Formula	Space group	System	experiment	Theory	Remark	Result
YSc2N3	Immm	-	-	DFT-PBEsol	-	compression modulus 194 GPa
ordered Zn0.75Cd0.25S	P-43m	-	Zn0.75Cd0.25S (alloy, P63mc): band gap 3.2 eV (film, optical absorption)	HSE06@PBE	-	calculated energy band gap 3.07 eV
AlCo2Nb (110)	P4/mmm	d_slab = 5.9 Å	-	DFT-PBE	-	γ_surf 2.23 J/m2
SrNbRu2Si2	P4mm	Ti substituting for Nb, 1 in 4	-	DFT-PBE	-	ΔE_sub -1.07 eV
Al5GaAs6	Pmm2	-	-	GFN1-xTB (tight binding)	-	atomic volume 22.0 Å³ per atom
ordered Sn0.5Ge0.5	P3m1	-	-	PET-MAD-S 1.6 (machine-learned potential)	-	atomic volume 29.3 Å³ per atom
WSeTe	P-3m1	two-dimensional crystal, 3-layer stack	-	PBE+rVV10L	doubtful	VBM depth below vacuum 4.79 eV
C	-	Si substituting for C in a sheet, 1 in 32	-	PBE+D3(BJ)	doubtful	VBM depth below vacuum 4.52 eV
MoVC	I-4m2	-	-	DFT-r2SCAN	-	mean density of states in a window of roughly ±0.2 eV centred on E_F 0.701 states/eV per atom
SnTiSi2O8	P3m1	-	-	DFT-PBEsol	-	conduction-band effective mass 1.00 mₑ
rutile GeO2 (001)	P42/mnm	d_slab = 7.2 Å	-	DFT-PBE	-	VBM depth below vacuum 6.98 eV
TaLi2SbO6 (11-20)	R-3	d_slab = 10.4 Å	-	HSE06@PBE	-	electron affinity χ 4.46 eV
Ga2InPAs2 (100)	Imm2	d_slab = 4.0 Å	-	DFT-PBE	-	electron affinity χ 3.65 eV
ordered Hf0.5Zr0.5N	R-3m	Pb_Zr, on 1 of 7 sublattice sites	-	r2SCAN+rVV10	-	mean density of states in a window of roughly ±0.4 eV centred on E_F 0.268 states/eV per atom
MnMgO2	C2/m	-	-	DFT-PBEsol	-	calculated widest gap in the density of states around E_F 1.042 eV; calculated gap between the highest occupied and lowest unoccupied levels 1.042 eV
NbTa2C3 (100)	C2/m	d_slab = 20.0 Å	-	PW91	-	vacuum work function 3.44 eV
2H-MoTe2	P63/mmc	two-dimensional crystal, 4-layer stack	-	r2SCAN+rVV10	-	hole effective mass (harmonic mean over directions) 1.506 mₑ
Ti2Nb3N5	P-6m2	-	-	DFT (LDA)	-	formation energy per atom -1.69 eV/atom
MoWS2Se2	P-6m2	Te_Se, on 1 of 8 sublattice sites	MoWS2Se2 (alloy, P63/mmc): optical gap 1.74 eV (nanostructure, UV-Vis absorbance)	GLLB-SC	-	calculated widest gap in the density of states around E_F 0.570 eV; calculated gap between the highest occupied and lowest unoccupied levels 0.570 eV
Ti	-	slab model of the (0001) surface, approximately 12 Å thick, with Nb on the outermost Ti sites	-	DFT-PBEsol	-	mean density of states in a window of roughly ±0.2 eV centred on E_F 1.033 states/eV per atom
BiSb3Se2Te4	Pm	two-dimensional crystal, 1-layer	-	PBE+D3(BJ)	-	electron affinity χ 4.28 eV
MnBi2Te4	R-3m	neutral Mn vacancy, under +3% of biaxial strain in the (0001) plane, 28-atom cell, from the pure elements	-	PET-OMat-S (machine-learned potential)	doubtful: it includes the strain energy of another functional's geometry	formation enthalpy 0.08 eV
SnCdIn2O4	Pmm2	neutral Sn_Cd, 32-atom supercell, referenced to the pure elements	-	DFT-PBEsol	-	formation enthalpy -0.02 eV
In3As2Sb (11-20)	P3m1	d_slab = 8.8 Å	-	DFT-PBE	-	electron affinity χ 3.77 eV
W3Nb	Cmmm	-	-	DFT-r2SCAN	-	mean density of states in a window of roughly ±0.2 eV centred on E_F 0.368 states/eV per atom; ⟨v_F⟩ 7.574 10⁵ m/s
ZnCdMg2Te4	P3m1	neutral v_Cd, 32-atom supercell, referenced to the pure elements	-	PET-OMat-S (machine-learned potential)	-	formation enthalpy 2.29 eV
ZrTiSi2	Pmn21	(100) surface, 3.7 Å film	-	optB88-vdW	doubtful: it includes the strain energy of another functional's geometry	γ_surf 1.97 J/m2
HfS2	-	neutral v_Hf in a sheet, 36-site supercell	-	DFT-PBEsol	-	vertical height h between the lowest and highest atoms 3.156 Å; mean outward relaxation of the nearest neighbours around the defect -0.083 Å; largest displacement of a host atom 0.564 Å
PdCoAs (010)	Pnma	d_slab = 7.4 Å	-	PET-OMat-S (machine-learned potential)	-	γ_surf 1.30 J/m2
Ga3PAs2	Pmn21	(100) surface, 4.0 Å film	-	DFT-PBEsol	-	mean distance to the closest neighbouring atom 2.347 Å; z_max − z_min of the slab's atomic positions 2.577 Å; shortest interatomic distance 2.285 Å
MoGeSi (100)	I4mm	d_slab = 6.6 Å	-	DFT-PBEsol	doubtful: it includes the strain energy of another functional's geometry	γ_surf 2.54 J/m2
Sb4SSe2Te3	Cm	sheet, 1 layer	-	PET-MAD-S 1.6+D3(BJ) (machine-learned potential)	-	cleavage energy 0.33 J/m2